First-principles data

[DFT (r2SCAN)] trigonal Li13Sn5 (space group P-3m1, no. 164): cell volume per atom = 18.0 Å3/atom [experiment: volume 18.20 Å³/atom (diffraction)]
[hybrid DFT (HSE06)] NaMnCrF6 (space group P321): computed band gap = 4.90 eV
[r²SCAN+rVV10] triclinic RbKSnSeS2 (space group P-1, no. 2): Pugh's ductility index (B/G) = 2.40, longitudinal sound velocity = 2.90 km/s, v_t = 1.50 km/s, average elastic wave velocity v_m = 1.68 km/s, θ_D = 158 K, minimum phonon thermal conductivity = 0.33 W/mK
[r²SCAN+U] monoclinic Ca2NiTeO6 (space group P21/c, no. 14): modulus of rigidity (G) = 73.5 GPa, elastic modulus (E) = 190 GPa, Poisson coefficient = 0.29, ρ = 5.18 g/cm^3, bulk modulus (K) = 151 GPa, universal anisotropy = 0.11
[DFT (r2SCAN)] orthorhombic Ta6VRu5 (space group Cmmm, no. 65): V_zz(V) = -0.45 ×10²¹ V/m², V quadrupolar asymmetry parameter η_Q = 0.38, abs(C_Q) for V = 0.563 MHz, highest V NQR frequency = 0.119 MHz
[DFT (r2SCAN)] triclinic InMo6Se4S4 (space group P1, no. 1): ΔH_f = -0.69 eV/atom
[DFT (r2SCAN)] monoclinic CsHgF4 (space group C2/c, no. 15): hole mass 5° off the a-axis = 14 m₀, hole eff. mass (b direction) = 48 m₀
[DFT (r2SCAN)] monoclinic AgCrHfS4 (space group Cm, no. 8): hole effective mass at 13 degrees from the direction perpendicular to the ab plane = 0.38 m₀, hole eff. mass (b direction) = 1.2 m₀, hole mass 13° off the a-axis = 1.8 m₀
[DFT (r2SCAN)] Hf2Co3Si5 (space group Cmc21): ΔH_f = -0.61 eV/atom
[DFT (r2SCAN)] orthorhombic La2GaSn (space group Amm2, no. 38): avg. Bader vol. (La) = 27.2 Å3, avg. Bader vol. (Ga) = 30.5 Å3, avg. Bader vol. (Sn) = 36.6 Å3
[DFT (r2SCAN)] tetragonal BaMg2GaGe (space group I4mm, no. 107): spectral reflectance R(λ) at 450 nm = 48 %, spectral reflectance R(λ) at 550 nm = 46 %, spectral reflectance R(λ) at 633 nm = 52 %, spectral reflectance R(λ) at 650 nm = 53 %
[r²SCAN+U] orthorhombic MnGeO4 (space group Cmmm, no. 65): electron effective mass along a = 0.26 m₀, electron mass parallel to the b-axis = 0.75 m₀, effective mass of electrons along the crystallographic c axis = 0.95 m₀